Simulation summary

We ran DFT (r2SCAN) on a neutral In vacancy (V_In) in AlIn2P2Sb (P-3m1) (24-atom cell) and found that its average outward relaxation of the first-neighbor shell around the defect is 0.135 Å and its maximum atomic displacement in the host lattice is 0.434 Å. Measurements on InSe (P-6m2) find a band gap of 1.31 eV (4 K, near-band-edge photoluminescence peak). When epsilon-InSe is calculated with hybrid DFT (HSE06), the computed energy gap is 1.05 eV. We ran rev-vdW-DF2 on a (100) slab of B2ScTa (Pmn2_1) (9.4 Å film) and found that its E_vac − E_F is 3.82 eV. When a (11-20) slab of Ga2Y (P6/mmm) (4.2 Å film) is calculated with DFT (PBE) (remark: doubtful), the DOS within ~0.2 eV of E_F is 0.929 states/eV per atom. We ran mBJ on a N-on-O substitution (N_O) in Al2O3 (R-3) (1 in 24) and found that its total magnetic moment per cell is 1 μ_B and its maximum site-projected spin moment is 0.579 μ_B. When Ag2CuIr9 (Pm) is calculated with DFT (PBEsol), the mean nearest-neighbour (NN) distance of iridium for a coordination number of 12 is 2.717 Å. We ran DFT (PBEsol) on a (110) slab of N3Sc2Y (I4/mmm) (6.9 Å film) and found that its ionisation energy is 3.21 eV. We ran PBE+D3(BJ) on a sheet of HfTe2 (P-3m1) (2 layers) and found that its cleavage energy is 0.53 J/m^2. We ran WC on Ta2F (Fmmm) and found that its DOS within ~0.4 eV of E_F is 0.650 states/eV per atom. When a free-standing 2D crystal of BrGa2P is calculated with SevenNet-l3i5 (machine-learned potential), the enthalpy of formation is -0.35 eV per atom. We ran AM05 on Al2InO6Sc (Cm) and found that its enthalpy of formation is -2.73 eV per atom. When the (10-10) surface of Zr3C2N (P6322) (9.7 Å film) is calculated with r2SCAN+SOC, the DOS within ~0.2 eV of E_F is 0.370 states/eV per atom. We ran hybrid DFT (HSE06) on HfS3SeZr (P3m1) and found that its computed maximum gap around the Fermi energy is 1.105 eV and its computed HOMO-LUMO gap is 1.105 eV. We ran TPSS on CdO8W2Zn (P2) (remark: doubtful: it includes the strain energy of another functional's geometry) and found that its enthalpy of formation is -1.83 eV per atom. We ran DFT (PBEsol) on the (110) surface of TiNbRu2 (P4/mmm) (4.4 Å film) (remark: doubtful: it includes the strain energy of another functional's geometry) and found that its surface energy γ is 2.55 J/m^2. We ran PBE0@PBE on WMoSeTe3 (Pm) and found that its computed minimum direct energy gap is 1.967 eV. We ran HSE06@PBE on a neutral In antisite on the Al site (In_Al) in AlInPSb (Pmm2) (32-atom cell) and found that its computed maximum gap around the Fermi energy is 0.930 eV and its computed HOMO-LUMO gap is 0.930 eV. We ran DFT (PBE) on a (100) film of GaAl3 (about 13 Å thick ({211} on the underlying cubic axes), with Ge for the outermost Ga) (remark: doubtful: the k-mesh, or the interpolation on it, may be too coarse) and found that its DOS within ~0.2 eV of E_F is 0.375 states/eV per atom. We ran PET-OMAD-S (machine-learned potential) on a neutral Lu antisite on the Ru site (Lu_Ru) (site 1 of 2) in CLuRu3 (Cmmm) (under +2.4% of biaxial strain in the (110) plane (on the ordered crystal's own axes), 30-atom cell, from the pure elements) and found that its ΔE_f is -0.44 eV. We ran DFT (PBEsol) on the (100) surface of monoclinic InGaO3 (C2/m) (19.1 Å film) and found that its ionisation energy is 6.71 eV. When GaAlS3 (C2/m) is calculated with DFT (PBEsol), the electron effective mass is 0.60 mₑ. We ran PET-OMat-S (machine-learned potential) on Cs3RbAu7Sn2 (R3m) and found that its bulk modulus K is 32 GPa. When a (100) slab of ordered Ga0.5Al0.5As (Pmn2_1) (8.0 Å film) is calculated with DFT-LDA (remark: doubtful: it includes the strain energy of another functional's geometry), the surface energy γ is 0.84 J/m^2. When a (110) slab of cubic BN (6.4 Å film) is calculated with DFT (PBE), the avg. NN distance r_NN is 1.511 Å, the vertical distance between the film's topmost and bottommost nuclei is 5.118 Å and the minimum interatomic distance is 1.457 Å. We ran PET-OMat-S (machine-learned potential) on a (010) slab of AgBiO2 (C2/m) (8.8 Å film) and found that its surface energy γ is 0.31 J/m^2. When a vanadium-on-Hf substitution (site 3 of 3) in Hf3N4O6Zr3 (Cm) (11.1% V) is calculated with DFT (PBE), the computed HOMO-LUMO gap is 0.430 eV. We ran hybrid DFT (HSE06) on a (010) slab of Ge2Sb2Te5 (Cm) (9.0 Å film) and found that its electron affinity is 4.66 eV. We ran optB86b-vdW on ZrTiN2 (P3m1) and found that its DOS within ~0.4 eV of E_F is 0.297 states/eV per atom. When Si4TiV (Amm2) is calculated with DFT (PBEsol), the lattice constant a is 3.557 Å, the cell parameter along the b axis is 3.463 Å, the unit cell dimension c is 13.04 Å, the theoretical density is 4.365 g/cm3, the avg. NN distance r_NN is 2.472 Å and the minimum interatomic distance is 2.393 Å. When a free-standing 2D crystal of Sb2SnTe4 (R-3m) (1 layer) is calculated with rev-vdW-DF2, the electron affinity is 4.44 eV. We ran DFT-LDA on CMo2NTi2 (I-4m2) and found that its computed energy gap is 0.00 eV. When Nb2Mo3 (C2/m) is calculated with MACE-MPA-0 (machine-learned potential) (remark: without LO-TO splitting), the highest-frequency Γ mode without LO–TO splitting is 242 cm^-1.